Crystal  Space group  Case  Method  Result  observed
KSb4F13  I4/m  -  r2SCAN+rVV10  volume per atom 15.2 Å3/atom  volume = 16.42 Å³/atom (diffraction)
tetragonal CaPt$_2$GaGe  P4/nmm, #129  -  r2SCAN  avg. Bader charge (Ca) 1.46 e; avg. Bader charge (Pt) -1.16 e; avg. Bader charge (Ga) 0.47 e; avg. Bader charge (Ge) 0.39 e  -
rhombohedral CeAgTeS  R-3m, #166  -  r2SCAN+rVV10  magnetization M 0.25 μ_B/atom  -
triclinic C$_{15}$H$_{16}$BrNO$_5$  P-1, #2  -  HSE06  calculated minimum direct band gap 3.53 eV; calculated E$_g$ (with SOC) 3.52 eV  -
double perovskite La$_2$MgHfO$_6$  -  -  HSE06  calculated E$_{gap}$ 6.18 eV  -
monoclinic CsRh$_5$Te$_8$  C2/m, #12  -  r2SCAN+rVV10  maximum ρλ over the transport axes 127 ×10⁻¹⁶ Ω m²  -
monoclinic Ti$_8$CuSb$_2$  C2/m, #12  -  r2SCAN  volume per atom 17.2 Å3/atom  -
cubic Cs$_2$SrCaBr$_6$  Fm-3m, #225  -  r2SCAN+rVV10  conduction-band density-of-states effective mass 0.36 m₀; effective DOS N$_c$ (T = 300 K) 5.4e+18 per cm³; energy offset of the second conduction band from the first 0.36 eV; effective mass (holes) 2.0 m₀; m*$_{DOS}$,h 7.6 m₀; 300 K effective density of valence-band states N$_V$ 5.2e+20 per cm³  -
tetragonal Zr$_2$Ge  I4/mcm, #140  -  r2SCAN  bulk modulus K 127 GPa  -
rhombohedral TaCo$_3$  R-3m, #166  -  r2SCAN  color coordinate L* 82; a* -2; b* value -3; C* 3  -
tetragonal Ba$_3$SrCa$_4$  I4/mmm, #139  -  r2SCAN  Ba 5p orbital occupancy per atom 6.0; band center ε_5p − E$_F$ of occupied Ba states -14.54 eV  -
monoclinic Ca$_3$Ir$_2$Sn$_4$  C2/m, #12  Ir-193 Moessbauer spectrometry  r2SCAN  chemical isomer shift of Ir relative to iridium metal 0.02 mm/s  -
monoclinic La$_2$PdPtCu  P2$_1$/m, #11  -  r2SCAN  La 5d orbital occupancy per atom 2.1; band center ε_5d − E$_F$ of occupied La states -2.52 eV; La 4f orbital occupancy per atom 0.2; band center ε_4f − E$_F$ of occupied La states -2.40 eV; Pd 4d orbital occupancy per atom 9.2; band center ε_4d − E$_F$ of occupied Pd states -3.42 eV  -
triclinic TaHI$_6$  P-1, #2  -  r2SCAN+rVV10  Ta 5d orbital occupancy per atom 3.6; H 1s orbital occupancy per atom 0.7; centroid of the occupied H 1s PDOS (E$_{VBM}$ = 0) -5.53 eV; I 5p orbital occupancy per atom 5.1; centroid of the occupied I 5p PDOS (E$_{VBM}$ = 0) -1.97 eV  -
orthorhombic NbCu$_3$  Pmmn, #59  -  r2SCAN  avg. Bader charge (Nb) 1.18 e; avg. Bader charge (Cu) -0.39 e  -
orthorhombic SrCdMn$_2$F$_8$  Cmmm, #65  -  r2SCAN+U  energy above the convex hull 65 meV/atom; density ρ 4.22 g/cc  -
Li2CaEuF8  I-4  -  HSE06  calculated E$_{gap}$ 0.39 eV  -
orthorhombic Zr$_4$PdAu  Cmmm, #65  -  r2SCAN  maximum ρλ over the transport axes 22.1 ×10⁻¹⁶ Ω m²  -
rhombohedral Li$_2$MgSnCl$_6$  R3, #146  -  r2SCAN  Sn 5s orbital occupancy per atom 2.0; centroid of the occupied Sn 5s PDOS (E$_{VBM}$ = 0) -4.32 eV; Sn 5p orbital occupancy per atom 1.3; Cl 3p orbital occupancy per atom 5.7; centroid of the occupied Cl 3p PDOS (E$_{VBM}$ = 0) -2.48 eV  -
tetragonal europium disilicide (EuSi$_2$)  I4$_1$/amd, #141  Eu-151 Moessbauer spectrometry  r2SCAN  europium isomer shift referenced to EuF$_3$ -8.6 mm/s; Eu quadrupole interaction eQV_zz -3.42 mm/s; electric field gradient (EFG) V$_{zz}$ at europium nuclei -2.72 ×10²¹ V/m²; η$_Q$(Eu) 0.01  -
orthorhombic MnIr$_3$  Pmmm, #47  -  r2SCAN  Ir–Ir nearest-neighbor distance 2.69 Å; shortest Mn–Ir distance 2.69 Å  -
tetragonal Ba$_2$Eu$_2$Sb$_2$O  I4/mmm, #139  -  r2SCAN+rVV10  absolute value of the nuclear quadrupole coupling constant of europium 421 MHz; highest nuclear quadrupole resonance frequency of europium 126 MHz; electric field gradient (EFG) V$_{zz}$ at antimony nuclei -0.74 ×10²¹ V/m²; η$_Q$(Sb) 0.00; absolute value of the nuclear quadrupole coupling constant of antimony 9.67 MHz; highest nuclear quadrupole resonance frequency of antimony 2.90 MHz  -
tetragonal Li$_5$HgCd$_4$  P4/mmm, #123  -  r2SCAN  volume-specific absorption cross-section σ$_{abs}$/V of a small sphere in H₂O (400–700 nm) 10 μm²/μm³; volume-specific absorption cross-section σ$_{abs}$/V of a small sphere in H₂O (700–1350 nm) 2.5 μm²/μm³  -
cubic ZrNbFe$_2$  Fm-3m, #225  -  r2SCAN  bare conduction-electron plasma energy E$_p$ 3.94 eV; lowest plasmon energy 11.74 eV; solar absorptance at zero transmittance 39 %; daylight transmission at 10 nm thickness 15 %; mean interband ε″ (800–2500 nm) 41  -
rhombohedral Tl$_3$Pu$_3$HfS$_8$  R-3m, #166  -  r2SCAN+rVV10  average electron effective mass 8.40 m₀  -
rhombohedral RbIrTe$_2$  R-3m, #166  -  r2SCAN shifted to the HSE06 gap + SOC  long-wavelength refractive index 3.22; high-frequency dielectric constant 10.4; n(589 nm) 4.04; birefringence in the long-wavelength limit 0.598; 589 nm birefringence 1.648; E$_{onset}$ (direct absorption, α = 1/μm) 1.52 eV  -
orthorhombic NaInNpS₄  No. 74  -  HSE06  calculated minimum direct band gap 2.46 eV  -
orthorhombic germanium dioxide (GeO$_2$)  Fddd, #70  -  r2SCAN  electron effective mass along [001] 0.41 m₀; electron effective mass m$_e$* along the a direction 0.42 m₀; electron effective mass along b 0.43 m₀  -
orthorhombic VRhPd  Cmcm, #63  -  r2SCAN  DOS at the Fermi level 0.68 per eV per atom  -
tetragonal Sr$_2$Cr$_3$As$_2$O$_2$  I4/mmm, #139  -  r2SCAN  absolute value of the nuclear quadrupole coupling constant of arsenic 28.3 MHz; highest nuclear quadrupole resonance frequency of arsenic 14.1 MHz; electric field gradient (EFG) V$_{zz}$ at oxygen nuclei 5.46 ×10²¹ V/m²; η$_Q$(O) 0.55; absolute value of the nuclear quadrupole coupling constant of oxygen 3.38 MHz; highest nuclear quadrupole resonance frequency of oxygen 0.964 MHz  -
CaC2  R-3m  -  r2SCAN  bandgap (r2SCAN, SOC not included) 3.10 eV  -
hexagonal MgIrB  P6$_2$22, #180  -  r2SCAN  Ir 5d orbital occupancy per atom 8.1; band center ε_5d − E$_F$ of occupied Ir states -3.47 eV; B 2p orbital occupancy per atom 2.8; band center ε_2p − E$_F$ of occupied B states -4.78 eV  -